In experiments on VPt3 (I4/mmm), a = 3.861, c = 7.824 Å (diffraction). With PBEsol, we obtain for D022 VPt3 (I4/mmm) a lattice constant a of 3.840 Å and a lattice constant c of 7.816 Å. In the lab, Sn5Cu6 (C2/c) shows a shear modulus of 35.9 GPa (ultrasonic pulse-echo), a Young's modulus of 112.3 GPa (nanoindentation) and a Poisson's ratio of 0.31 (ultrasonic pulse-echo). Calculations on eta′-Sn5Cu6 with HSE06+D3 yield an isotropic shear modulus of 55.0 GPa, an isotropic Young's modulus of 140 GPa, an isotropic Poisson's ratio of 0.275, an elastic constant C11 of 185 GPa, an elastic constant C12 of 66.0 GPa and an elastic constant C13 of 60.5 GPa. In experiments on Sc2O3 (Ia-3), the band gap is 6.0 eV (cubic). With r2SCAN+rVV10, we obtain for cubic Sc2O3 a calculated least direct gap of 4.43 eV. With RPBE, we obtain for Magnéli phase V5O9 a net magnetic moment of 0.5 μB/atom. Experiment gives PbTlI3 (Cmcm) a band gap of 2.17 eV (single crystal, UV-vis-IR absorption spectroscopy). Calculations on PbTlI3 (No. 63) with B3LYP yield a calculated band gap of 3.4 eV. Experiment gives SrF2 (Fm-3m) a volume of 16.26 Å³/atom (diffraction). Calculations on cubic SrF2 with HSEsol yield a volume of 16 Å³/atom. Measurements on CdTm2S4 (Fd-3m) find a band gap of 2.4 eV (spinel). With r2SCANh, we obtain for spinel CdTm2S4 (remark: 4f levels left out) a calculated least direct gap of 2.20 eV. In experiments on MnGeO3 (Pbca), a = 5.477, b = 19.267, c = 9.248 Å (diffraction, on the paper's own axes). Calculations on orthopyroxene MnGeO3 with r2SCAN+rVV10 yield a lattice constant a of 5.444 Å, a lattice constant b of 19.251 Å and a lattice constant c of 9.186 Å.